Calculated properties

HSE06 run on SrPtO₃ in Cmcm finished: theoretical VBM–CBM gap = 2.89 eV
BLYP+D3(BJ) run on MgHg₄Te₅ in I4̄m2 finished: volume per atom = 33.8 Å3/atom
SevenNet-l3i5 (machine-learned potential) run on Au₂ZnSiO₄ in I4̄ finished: lowest ω_opt(Γ) (< 0 if imaginary) = -53.82 cm-1
WC run on LiICl₂ in P6₃/mmc finished: hole conductivity effective mass (directional harmonic mean) = 0.910 m₀
HSE06+D3(BJ) run on BiInSe₃ in R3m finished: theoretical VBM–CBM gap = 1.10 eV [experiment: BiInSe3 (alloy, R-3m): band gap = 0.85 eV (film, optical)]
HISS run on stannite Ag₂CdSnSe₄ finished: theoretical VBM–CBM gap = 1.07 eV
MACE-MPA-0 (machine-learned potential) run on Al₃NP₂ in Imm2 finished: lowest ω_opt(Γ) (< 0 if imaginary) = 158.6 cm-1
HSE12s run on rhombohedral Bi, +3% axial strain along [11̄00] at fixed cross-section (remark: without LO-TO splitting) finished: highest Γ-point phonon frequency = 114 cm-1 [experiment: unstrained Bi (rhombohedral, R-3m): highest zone-centre phonon = 100 cm⁻¹ (inelastic neutron scattering)]